{"compound": "S4SnW", "space_group": "No. 156", "system": "in the unit cell of WSnSe4", "method": "LDA", "N(E) within ~0.2 eV of E_F [states/eV per atom]": 0.348}
{"compound": "SnGeSi2O8", "space_group": "Immm", "method": "GW (G₀W₀@PBE)", "calculated E_g [eV]": 4.7}
{"compound": "MnSb", "space_group": "No. 194", "method": "LDA", "magnetic moment [Bohr magnetons per atom]": 1.3, "experiment": "saturation moment per atom 1.76 μB (extrapolated to 0 K)"}
{"compound": "BaCd2P2", "space_group": "No. 164", "method": "GGA-PBE", "cell parameter a [Å]": 4.451, "c lattice constant [Å]": 7.601, "mass per unit volume [g/cm³]": 5.400, "mean distance to the closest neighbouring atom [Å]": 2.803, "minimum first-shell distance around Ba [Å]": 3.265, "distance from barium to the furthest atom in its first coordination sphere [Å]": 3.265, "experiment": "a = 4.402 Å (powder, Guinier X-ray diffraction)"}
{"compound": "AlAsInP", "space_group": "No. 156", "method": "GGA-PBE", "remark": "doubtful: it includes the strain energy of another functional's geometry", "ΔE_f [eV atom⁻¹]": -0.3}
{"compound": "Ge2HfO8Sn", "space_group": "No. 35", "system": "(010) in-plane biaxial strain of -1.2%", "method": "mBJ", "harmonic mean of the directional hole effective masses [m₀]": 2.086}
{"compound": "CaHf2O6Pb", "space_group": "No. 25", "method": "SevenNet-0 (machine-learned potential)", "mean atomic volume [Å3/atom]": 14}
{"compound": "RbVF5", "space_group": "Pmc21", "method": "PBE+U", "mean atomic volume [Å3/atom]": 17}
{"compound": "Sc3InN4", "space_group": "C2/m", "method": "GGA-PBEsol", "cell parameter a [Å]": 20.95, "unit cell dimension b [Å]": 3.200, "c lattice constant [Å]": 5.539, "mass per unit volume [g/cm³]": 5.494, "mean distance to the closest neighbouring atom [Å]": 2.231, "β (conventional cell) [deg]": 95.39}
{"compound": "cubic perovskite PbSnO3", "space_group": "Pm-3m", "method": "GGA-PBEsol", "remark": "without LO-TO splitting", "highest-frequency Γ mode without LO–TO splitting [cm^-1]": 677}
{"compound": "tetragonal NaTaO3", "space_group": "P4/mbm", "method": "GGA-PBEsol", "electron effective mass [m₀]": 0.41}
{"compound": "AlB3N4", "space_group": "Pmm2", "system": "at 4 GPa", "method": "HSE", "calculated direct gap E_g,dir [eV]": 4.087}
{"compound": "NiRuSi2", "space_group": "No. 123", "method": "GGA-PBEsol", "bulk modulus [GPa]": 239}
{"compound": "Mg14SbZn", "space_group": "No. 187", "method": "r²SCAN", "mass per unit volume [g/cm³]": 2.512, "mean distance to the closest neighbouring atom [Å]": 3.085}
{"compound": "B2GaP3", "space_group": "No. 119", "method": "PET-OMAD-S (machine-learned potential)", "elastic constant C44 [GPa]": 90.56, "ν_VRH": 0.244, "hardness (Vickers, empirical estimate) [GPa]": 11.87, "longitudinal sound speed in the polycrystalline material [km s⁻¹]": 7.993, "polycrystalline transverse sound velocity [km s⁻¹]": 4.652, "Θ_D (elastic) [K]": 637.0}
{"compound": "Al2S3", "space_group": "No. 167", "method": "HSE06@PBE", "calculated direct gap E_g,dir [eV]": 3.705, "experiment": "Al2S3 (α, P61): band gap 4.1 eV (300 K)"}
{"compound": "ferroelectric LiO3Ta", "system": "(0001) in-plane biaxial strain of +2.25%", "method": "GGA-PBE", "lowest ω_opt(Γ) (< 0 if imaginary) [cm^-1]": 120.8}
{"compound": "GaO4Ta", "space_group": "No. 36", "method": "SevenNet-l3i5 (machine-learned potential)", "remark": "without LO-TO splitting", "highest-frequency Γ mode without LO–TO splitting [cm^-1]": 939}
{"compound": "NiPSe3", "space_group": "No. 146", "system": "(0001) in-plane biaxial strain of +1.5%", "method": "r2SCAN+rVV10", "out-of-plane strain normal to (0001) [%]": -0.935}
{"compound": "gamma-BrCu", "system": "initialized as B3 (zinc blende)", "method": "PBE+D3(BJ)", "ΔE_f [eV atom⁻¹]": -0.3, "experiment": "formation enthalpy -104.6 kJ/mol (298 K)"}
{"compound": "GeSeSnTe", "space_group": "No. 31", "system": "(010) in-plane biaxial strain of +3%", "method": "GLLB-SC", "electron effective mass [m₀]": 0.33}
{"compound": "MoSe4W", "system": "2D sheet, in the unit cell of WMoS4", "method": "rSCAN", "calculated E_g [eV]": 1.5}
{"compound": "cubic Br3CsPb", "space_group": "No. 221", "system": "(001) in-plane biaxial strain of +1.5%", "method": "AM05", "calculated E_g [eV]": 1.7}
{"compound": "GaInSe2", "system": "2D sheet", "method": "PBE+D3", "remark": "doubtful", "ionization potential [eV]": 6.0}
{"compound": "AlAsIn2Sb2", "space_group": "No. 156", "system": "(0001) in-plane biaxial strain of +3%", "method": "r²SCAN", "lowest ω_opt(Γ) (< 0 if imaginary) [cm^-1]": 38.16}
{"compound": "Ge3Si7", "space_group": "R3m", "system": "-0.8% biaxial strain in the (010) plane", "method": "GFN1-xTB (tight binding)", "calculated direct gap E_g,dir [eV]": 0.629}
{"compound": "CMg2Na2Se", "space_group": "No. 25", "method": "PW91", "N(E) within ~0.2 eV of E_F [states/eV per atom]": 0.070}
{"compound": "Bi2GaInS6", "space_group": "No. 187", "system": "uniaxially strained by +3% along [0001]", "method": "GGA-PBEsol", "cell parameter a [Å]": 4.205, "c lattice constant [Å]": 16.02, "mass per unit volume [g/cm³]": 5.381, "mean distance to the closest neighbouring atom [Å]": 2.558, "minimum first-shell distance around In [Å]": 2.428, "distance from indium to the furthest atom in its first coordination sphere [Å]": 2.666}
{"compound": "AgAl3Ni", "space_group": "No. 156", "system": "+3.6% equibiaxial strain in (0001), other strain components zero", "method": "LDA", "N(E) within ~0.4 eV of E_F [states/eV per atom]": 0.225, "strain energy E_s [meV atom⁻¹]": 34.09, "average in-plane stress (tensile positive) [GPa]": 9.300}
{"compound": "As2LiNaSe4", "space_group": "No. 8", "system": "+2% [010] uniaxial strain, lateral dimensions fixed", "method": "GGA-PBEsol", "remark": "doubtful", "harmonic mean of the directional hole effective masses [m₀]": 0.568}
{"compound": "Al3LuO6", "space_group": "No. 146", "method": "r²SCAN", "mass per unit volume [g/cm³]": 6.139, "mean distance to the closest neighbouring atom [Å]": 1.898, "cell parameter a [Å]": 4.994, "c lattice constant [Å]": 13.22, "mean bond length between the Lu site and its 6 nearest neighbours [Å]": 2.238}
{"compound": "CrLiS2", "space_group": "No. 12", "method": "GGA-PBE", "magnetic moment [Bohr magnetons per atom]": 0.0}